We ran MS2 on a 2D sheet of InSe and found that its electron effective mass m* is 0.20 m_e. When delta′-NbN (P63/mmc, hexagonal) is calculated with optB88-vdW, the elastic stiffness constant C13 is 155.8 GPa, the elastic stiffness constant C33 is 752.0 GPa, the elastic stiffness constant C44 is 248.5 GPa, the VRH Poisson's ratio is 0.263, the polycrystalline longitudinal sound velocity is 8.173 km/s and the polycrystalline shear wave velocity is 4.636 km/s. Measurements on NbN (hexagonal epsilon-NbN, P63/mmc) find a Poisson's ratio of 0.272 (ceramic, 300 K, ultrasonic interferometry), a longitudinal speed of sound of 8.77 km/s (ceramic, 300 K, ultrasonic interferometry) and a transverse speed of sound of 4.91 km/s (ceramic, 300 K, ultrasonic interferometry). We ran PBE on a 2D sheet of TaIrTe4 and found that its formation energy from the elements is -0.36 eV per atom. We ran PET-OMat-S (machine-learned potential) on trigonal RuCoPtSi6 (P-3m1, trigonal) (P-3m1-ordered, unlike-pair fraction 33%) and found that its arithmetic mean of the Voigt and Reuss shear moduli is 37.59 GPa, its E_Hill is 104.4 GPa, its highest zone-center phonon frequency of the computed cell is 357.5 cm-1, its relative energy E_rel (reference: P3m1 ordering) is 2.980 meV atom⁻¹, its VRH Poisson's ratio is 0.389 and its polycrystalline longitudinal sound velocity is 5.622 km/s. When zinc-blende CdS (+0.75% uniaxial deformation along [111]) is calculated with Stillinger-Weber (force field) (remark: without LO-TO splitting), the highest phonon wavenumber at q = 0 (without LO–TO splitting) is 382 cm-1. In the lab, CdS (F-43m) shows a highest zone-centre phonon of 246 cm⁻¹ (film, 4.1 nm, 100 K, in situ resonant Raman). We ran PBEsol on rhombohedral ordered Mg0.5Zn0.5GeO3 (R3, rhombohedral) (-0.8% uniaxial deformation along [0001]) and found that its average Poisson strain is 0.157 %. We ran PBE on KCrSb4 (Pnma) and found that its average volume per atom is 30.2 Å^3/atom. When ZrSi5N8 (I-4) (-0.75% biaxial strain in the (001) plane) is calculated with LDA, the cell length a is 6.598 Å, the unit-cell parameter c is 6.612 Å, the crystallographic density D_x is 3.966 g/cm³, the average nearest-neighbor distance is 1.745 Å, the shortest Si–X distance (X in the first shell) is 1.694 Å and the longest Si–X distance (X = first-shell neighbor) is 1.796 Å. We ran AM05 on GeSi2O6 (C222) and found that its calculated band gap is 4.34 eV. We ran SevenNet-l3i5 (machine-learned potential) on tetragonal SiZrO4 (I-4m2, tetragonal) (ε_biax = -1.2% in the (001) plane) and found that its lowest zone-center optical phonon frequency (negative if imaginary) is 100.2 cm-1. We ran SevenNet-0 (machine-learned potential) on trigonal HfSnSO (P3m1, trigonal) (remark: doubtful: it relaxed to a cell whose proportions differ from the given one's by over 8%; without LO-TO splitting) and found that its highest phonon wavenumber at q = 0 (without LO–TO splitting) is 446 cm-1. When orthorhombic Zr5Nb (Pmm2, orthorhombic) is calculated with PBEsol, the formation energy from the elements is 0.06 eV per atom. When tetragonal ordered AlP0.8As0.2 (I-4, tetragonal) is calculated with GFN1-xTB (tight binding) (remark: without LO-TO splitting), the highest phonon wavenumber at q = 0 (without LO–TO splitting) is 398 cm-1. When orthorhombic BN (Fmm2, orthorhombic) (ε_biax = +1.5% in the (010) plane) is calculated with GW (G0W0@PBE), the calculated band gap is 4.83 eV. In experiments on unstrained BN (hexagonal, P63/mmc), the band gap is 6.4 eV (approximate). We ran PET-OMat-S (machine-learned potential) on Mg7ZnSe6Te2 (Amm2) and found that its arithmetic mean of the Voigt and Reuss shear moduli is 15.98 GPa, its E_Hill is 42.56 GPa, its VRH Poisson's ratio is 0.332, its polycrystalline longitudinal sound velocity is 4.231 km/s, its polycrystalline shear wave velocity is 2.123 km/s and its elastic-constant Debye temperature T_D is 232.8 K. When monoclinic ordered Si0.5Ge0.5 (Cm, monoclinic) (-1.2% uniaxial deformation along [010]) is calculated with Tersoff (force field), the elastic strain energy is 1.367 meV atom⁻¹ and the stress along the uniaxial loading direction (positive for tension) is -1.715 GPa.